formula; symmetry; case; theory; result; experiment
Li3NiFe2F12; I41md, #109; -; r2SCAN+U; theoretical E_gap 1.22 eV; -
CoNiGa2; Fm-3m, #225; -; DFT (r2SCAN); average volume per atom 11.9 Å^3/atom; -
LiOH (lithium hydroxide); P4mm, #99; -; r2SCAN+rVV10; average volume per atom 8.1 Å^3/atom; LiOH (P4/nmm): volume 9.08 Å³/atom (diffraction)
litharge-type stannous oxide; -; -; rev-vdW-DF2; theoretical E_gap 0.26 eV; band gap 0.7 eV (indirect, optical absorption)
PBrCl8; Cm, #8; -; r2SCAN+D4; "calculated density 2.31 g cm⁻³; energy above the lowest-energy combination of other phases 41 meV per atom"; -
IrAl3; P63/mmc, #194; compare: elements; DFT-LDA; "V0 (LDA) 14.93 Å^3/atom; formation energy in the local density approximation -0.672 eV/atom"; -
TaW3Ni; P4/nmm, #129; -; DFT (PBE); average volume per atom 15.5 Å^3/atom; -
Cs3AcBr6; R-3c; -; hybrid DFT (HSE06); theoretical E_gap 5.80 eV; -
RbMn2P2; I4/mmm, #139; -; DFT (r2SCAN); formation energy -0.67 eV/atom; -
(H3O)Cl5; Pmn21, #31; -; r2SCAN+D4; net spin moment 0.00 Bohr magnetons per atom; -
LaAuAs2; Fmm2; -; DFT (r2SCAN); average volume per atom 22.6 Å^3/atom; -
U2TcN2; I4/mmm, #139; -; DFT (r2SCAN); average volume per atom 14.8 Å^3/atom; -
Mg2RuH6; Fm-3m, #225; -; the RPA on formation and cohesion (on PBE's orbitals); "formation energy in the random phase approximation -0.33 eV/atom; RPA cohesive energy 2.92 eV/atom"; -
BaSrBe4As4; Cmmm, #65; -; DFT (r2SCAN); theoretical smallest direct band-gap energy Eg,dir 0.85 eV; -
B2O3 (boron trioxide); C2, #5; -; DFT (r2SCAN); formation energy -2.51 eV/atom; B2O3 (phase not stated): formation enthalpy -1271.9 kJ/mol (single crystal, 298.15 K, fluorine combustion calorimetry)
Ce2ZnAs4; P-4m2; -; DFT (PBE); net spin moment 0.00 Bohr magnetons per atom; -
K2BeS2; Ibam, #72; -; DFT (r2SCAN); formation energy -1.34 eV/atom; -
Ag4Cl5F3; Pm, #6; -; DFT (r2SCAN); average volume per atom 21.2 Å^3/atom; -
NaCaN; F-43m; -; AFQMC on cohesion (against r2SCAN); ΔE_coh (AFQMC − DFT) -0.12 eV/atom; -
Hf3Sn2S8; R-3m, #166; -; DFT (PBE); net spin moment 0.00 Bohr magnetons per atom; -
PNH2F2; P21/c, #14; -; r2SCAN+D4; net spin moment 0.00 Bohr magnetons per atom; -
LiOsO3 (lithium osmate); P6322, #182; -; DFT (r2SCAN); "calculated density 8.90 g cm⁻³; energy above the lowest-energy combination of other phases 21 meV per atom; crystal binding energy relative to isolated atoms 5.14 eV/atom; density of states at the Fermi level 0.04 per eV per atom"; -
V2O3F; Cmcm; -; r2SCAN+U+rVV10; net spin moment 0.50 Bohr magnetons per atom; -
TlCaHfF7; Cmcm, #63; -; hybrid DFT (HSE06); formation energy -3.62 eV/atom; -
K4Co2Ta2O11; R-3m, #166; -; r2SCAN+U; calculated density 4.95 g cm⁻³; -
Li2SO4·H2O; P21, #4; -; DFT (r2SCAN); "calculated density 2.08 g cm⁻³; energy above the lowest-energy combination of other phases -2 meV per atom; crystal binding energy relative to isolated atoms 4.24 eV/atom"; density 2052 kg/m³ (monoclinic, single crystal)
Ni2Hg15O3; C2/m; -; DFT (r2SCAN); "calculated density 12.56 g cm⁻³; crystal binding energy relative to isolated atoms 1.47 eV/atom; density of states at the Fermi level 0.35 per eV per atom"; -
Ti4MoAl4; P2/m, #10; -; DFT (r2SCAN); "calculated density 4.59 g cm⁻³; crystal binding energy relative to isolated atoms 4.69 eV/atom; density of states at the Fermi level 0.77 per eV per atom"; -
Cs2PdAs2; Cmcm, #63; -; r2SCAN+rVV10; net spin moment 0.16 Bohr magnetons per atom; -
Rb2ThBr6; I4/m, #87; -; r2SCAN+rVV10; "calculated density 4.44 g cm⁻³; energy above the lowest-energy combination of other phases -38 meV per atom; crystal binding energy relative to isolated atoms 3.91 eV/atom"; -
Tl2LaBr5; Pnma, #62; -; rev-vdW-DF2; net spin moment 0.00 Bohr magnetons per atom; -
Sr2FeAlO5; P1; -; r2SCAN+U; "maximum magnetic moment on an individual atom 3.98 μB; saturation magnetisation μ_0M_s 0.00 T; E(lowest non-FM order) − E(FM) -44.6 meV per magnetic atom"; -